First-principles data

When Ge4 Ni5 Sr2 (No. 69) is calculated with r2SCAN meta-GGA, the volume is 17.2 A^3/atom.
We ran r2SCAN meta-GGA on Ag4 Ba3 Sn8 (No. 12) and found that its volume is 28.3 A^3/atom.
When Al8 Cu4 Eu1 (No. 139) is calculated with r2SCAN meta-GGA, the volume is 15.2 A^3/atom.
We ran r2SCAN meta-GGA on Be1 Os4 Ti5 (No. 123) and found that its volume is 14.2 A^3/atom.
When Al2 Pt3 Sr1 (No. 191) is calculated with r2SCAN meta-GGA, the volume is 18.2 A^3/atom. Experimentally, it has a volume of 18.02 Å³/atom (293 K, diffraction).
When Cr1 O11 P4 (No. 14) is calculated with r2SCAN+U, the volume is 13.8 A^3/atom.
We ran r2SCAN meta-GGA on Ag1 Li5 Se3 (No. 15) and found that its volume is 18.6 A^3/atom.
We ran r2SCAN meta-GGA on Mg2 Pd3 Sn1 (No. 164) and found that its volume is 16.4 A^3/atom.